DFT results

formula; symmetry; system; theory; remark; result; lab value
ordered Sb₂Te₂.₇₅S₀.₂₅; #6; -; rVV10; -; formation energy -0.09 eV/atom; -
LaTiNO₂; #24; -; DFT-PBEsol; -; "lowest q = 0 optical phonon frequency ν_opt (minus sign if imaginary) 61.11 cm^-1; mean electronic dielectric constant ε∞ 8.754; directionally averaged long-wavelength refractive index 2.959"; -
Ag₂CdSiTe₄; #121; -; PBE0; -; calculated minimum direct band gap 1.665 eV; -
V2O; P-3m1; -; SevenNet-l3i5 (machine-learned potential); "doubtful: it relaxed to a cell whose proportions differ from the given one's by over 8%; without LO-TO splitting"; highest optical phonon frequency at Γ 590 cm^-1; -
In₂GaTe₂Se; #164; -; DFT-r2SCAN; -; ρ(300 K) 38.7 μΩ cm; -
Rh₃NiGa₂; #65; -; DFT (LDA); doubtful: it includes the strain energy of another functional's geometry; formation energy -0.46 eV/atom; -
KTlCl₄; #88; -; DFT-PBEsol; -; cell volume per atom 30.2 Å³/atom; volume = 30.33 Å³/atom (diffraction)
TaNbInC; #164; -; DFT-PBEsol; -; ρ(300 K) 20.7 μΩ cm; -
In3Al2As5; R3m; +1.5% uniaxial strain along [0001]; DFT-HSE06; -; calculated band gap 0.89 eV; -
Li₂PtH₆ (lithium hexahydridoplatinate(IV)); #225; +1.2% biaxial strain in the (001) plane; DFT-PBEsol; -; "E(ε) − E(0) 0.399 meV per atom; avg. in-plane stress (+ = tension) 0.828 GPa"; -
PbSi₂Ge₂; #8; on the lattice of SnSi2Ge2; DFT-r2SCAN; doubtful: the gap is so narrow that the bands may be crossed or inverted; calculated minimum direct band gap 0.177 eV; -
BaCaBiTaO₆; #146; -; MACE-MPA-0+D3(BJ) (machine-learned potential); -; lowest q = 0 optical phonon frequency ν_opt (minus sign if imaginary) 86.56 cm^-1; -
TaFePtPd; #119; -2% biaxial strain in the (001) plane; EAM (force field); "doubtful: it relaxed to a cell whose proportions differ from the given one's by over 8%; without LO-TO splitting"; highest optical phonon frequency at Γ 218 cm^-1; -
Cu3AsS4; Pmn21; +1% biaxial strain in the (100) plane, other dimensions held; MACE-MPA-0 (machine-learned potential); -; lowest q = 0 optical phonon frequency ν_opt (minus sign if imaginary) 59.64 cm^-1; -
NaAu; Fm-3m; -; DFT-HSE06; -; cell volume per atom 27.5 Å³/atom; -
Sr₂MgH₆; #164; -; DFT-PBEsol; -; cell volume per atom 11.7 Å³/atom; -